{"formula": "chalcopyrite copper gallium sulfide", "xc": "HSE06 hybrid DFT", "formation energy [eV/atom]": -0.73}
{"formula": "Y4GeS3", "sg": "R-3m", "xc": "r2SCAN meta-GGA", "formation energy [eV/atom]": -1.98}
{"formula": "zircon-type scandium phosphate", "xc": "r2SCAN meta-GGA", "magnetic moment per atom [μB/atom]": 0.00}
{"formula": "Ni2ZnSi2", "sg": "P-3m1", "case": "(01-11) facet, nonmagnetic calculation", "xc": "r2SCAN meta-GGA", "E_vac − EF [eV]": 4.62}
{"formula": "yttrium scandate", "sg": "Ibca", "xc": "HSE06 hybrid DFT", "calculated band gap [eV]": 5.62, "measured": "YScO3 (amorphous): band gap = 6.0 eV (film)"}
{"formula": "TaPt3", "sg": "P4/mmm", "case": "nonmagnetic calculation", "xc": "r2SCAN meta-GGA", "formation energy [eV/atom]": -0.74}
{"formula": "Cu2MgSiS4", "sg": "Pmn21", "xc": "r2SCAN meta-GGA", "atomic volume [Å3/atom]": 18.6, "measured": "volume = 18.83 Å³/atom (293 K, diffraction)"}
{"formula": "Ca3FeO6", "sg": "R-3", "xc": "r2SCANh", "volumetric mass density [g/cm^3]": 3.45, "decomposition energy (negative if stable) [meV atom⁻¹]": 151}
{"formula": "V3GaC2", "sg": "P63/mmc", "xc": "GGA-PBEsol", "atomic volume [Å3/atom]": 10.6}
{"formula": "SrMg5P4", "sg": "P-3m1", "xc": "r2SCAN+rVV10", "magnetic moment per atom [μB/atom]": 0.00}
{"formula": "Mn3Co2RuAs3", "sg": "Amm2", "xc": "r2SCAN meta-GGA", "volumetric mass density [g/cm^3]": 8.19, "decomposition energy (negative if stable) [meV atom⁻¹]": 46, "cohesive energy [eV/atom]": 4.09, "density of states at the Fermi level [per eV per atom]": 0.48}
{"formula": "strontium orthoplumbate", "sg": "Pbam", "xc": "r2SCAN meta-GGA", "volumetric mass density [g/cm^3]": 6.75, "decomposition energy (negative if stable) [meV atom⁻¹]": -41, "cohesive energy [eV/atom]": 4.81}
{"formula": "Mg2HgZn2Se5", "sg": "I-4m2", "xc": "G0W0 with the Wannier-Mott model (from r2SCAN)", "remark": "with the binding by the Wannier-Mott model", "calculated optical energy gap from BSE on top of G0W0 [eV]": 2.19, "lowest direct exciton energy (G0W0+BSE) [eV]": 2.19}
{"formula": "Ba2LaFe3O9", "sg": "P4/mmm", "case": "(110) facet", "xc": "r2SCAN meta-GGA", "ionization potential [eV]": 4.88}
{"formula": "yttrium(III) telluride", "sg": "Fddd", "xc": "r2SCAN meta-GGA", "atomic volume [Å3/atom]": 35.4}
{"formula": "Li2Ni3RhO8", "sg": "C2/m", "xc": "r2SCAN+U", "magnetic moment per atom [μB/atom]": 0.00}